DFT results

1. Cu$_{4}$ICl$_{3}$ (#215): DFT-PBEsol bulk modulus K 57 GPa
2. half-Heusler LiZnAs (F-43m): DFT-PBEsol atomic volume 17.0 Å3/atom
3. wurtzite ZnS, +1% biaxial strain in the (0001) plane: DFT (LDA) atomic volume 18.9 Å3/atom; vs experimental value: unstrained ZnS (P63mc): volume 19.81 Å³/atom (diffraction)
4. NbZn$_{2}$ (#227): PET-MAD-S 1.6 (machine-learned potential) bulk modulus K 139 GPa
5. fluorite CeO$_{2}$, +1% uniaxial strain along [111]: LAK (remark: doubtful) hole effective mass (harmonic mean over directions) 1.506 m_0
6. B$_{2}$NP (#156), +1.5% biaxial strain in the (0001) plane, other dimensions held: DFT-PBEsol electron band mass 0.41 m_0
7. Cu (Fm-3m), -1.5% biaxial strain in the (001) plane: DFT-PBEsol phonon contribution to the basal-plane electrical resistivity at room temperature 1.623 uOhm cm, c-axis electron-phonon resistivity at room temperature 1.615 uOhm cm, e-ph coupling constant 0.116, mean free path of electrons at room temperature 41.27 nm; vs experimental value: unstrained Cu (Fm-3m): electron–phonon coupling constant 0.08 (femtosecond pump-probe reflectivity); unstrained Cu (fcc, Fm-3m): resistivity 1.7 μΩ cm (293 K), resistivity 1.7 μΩ cm (bulk)
8. HfTaC2 (P4/mmm): DFT-r2SCAN (remark: doubtful: it includes the strain energy of another functional's geometry) ΔE$_{mix}$ vs. Fm-3m TaC and Fm-3m HfC -30.69 meV/atom
9. alpha-B (R-3m): DFT-PBEsol (remark: without LO-TO splitting) ω$_{max}$(Γ) 1183 cm-1
10. 2H-SnS2 (P-3m1), +0.5% biaxial strain in the (0001) plane: PBE+D3(BJ) (remark: doubtful) hole effective mass (harmonic mean over directions) 0.576 m_0
11. MoSiC$_{2}$ (#115): rSCAN N(E) within ~0.2 eV of E$_{F}$ 0.685 states/eV per atom, average electron speed at the Fermi level 3.750 10⁵ m/s
12. ZrO2 (P42/nmc), +3% uniaxial strain along [110]: PET-OMat-S (machine-learned potential) E$_{strain}$ 12.03 meV/atom, uniaxial tensile stress (negative in compression) 11.07 GPa
13. AlB2-type TiB$_{2}$ (#191), +2.4% uniaxial strain along [1-100]: DFT-PBEsol atomic volume 8.5 Å3/atom; vs experimental value: unstrained TiB2 (P6/mmm): volume 8.55 Å³/atom (diffraction)
14. YAuGa (#194): DFT-PBEsol atomic volume 20.2 Å3/atom
15. zinc blende BeTe, +1.6% biaxial strain in the (001) plane: LAK atomic volume 23.9 Å3/atom
16. tetragonal rutile SnO$_{2}$: DFT (LDA) atomic volume 11.9 Å3/atom; vs experimental value: volume 11.91 Å³/atom (diffraction)
17. AuCu3-type YIn3 (Pm-3m), -3% biaxial strain in the (001) plane: DFT-PBEsol bulk resistivity × MFP, c direction 13.60 10⁻¹⁶ Ω m², E$_{strain}$ 18.79 meV/atom, average in-plane stress (tensile positive) -4.098 GPa
18. InGaN2 (R3m), +3% uniaxial strain along [0001], other dimensions held: PBE+D3(BJ) (remark: doubtful: the gap is so narrow that the bands may be crossed or inverted) computed smallest direct gap 0.040 eV; vs experimental value: In0.5Ga0.5N (alloy, wurtzite, P63mc): band gap 1.75 eV (film, 295 K, optical absorption)
19. WMo$_{2}$ (#139): PET-MAD-S 1.6 (machine-learned potential) lowest zone-center optical phonon frequency (negative if imaginary) 138.2 cm-1
20. LiPtAl$_{2}$ (#225): PET-OMAD-S (machine-learned potential) (remark: without LO-TO splitting) ω$_{max}$(Γ) 418 cm-1
21. SrPbTe$_{2}$ (#123): DFT-PBEsol atomic volume 35.0 Å3/atom
22. NiRhAl$_{2}$ (#123): DFT-r2SCAN atomic volume 12.6 Å3/atom
23. B4 ZnO, -1.5% biaxial strain in the (0001) plane, other dimensions held: DFT-PBEsol ⟨d$_{NN}$⟩ 1.950 Å, minimum first-shell distance around O 1.950 Å, distance from oxygen to the furthest atom in its first coordination sphere 1.955 Å
24. niningerite (MgS), at 5 GPa: PET-OMAD-S (machine-learned potential) bulk modulus K 107 GPa; vs experimental value: MgS (Fm-3m): bulk modulus 78.9 GPa (powder, high-pressure equation of state)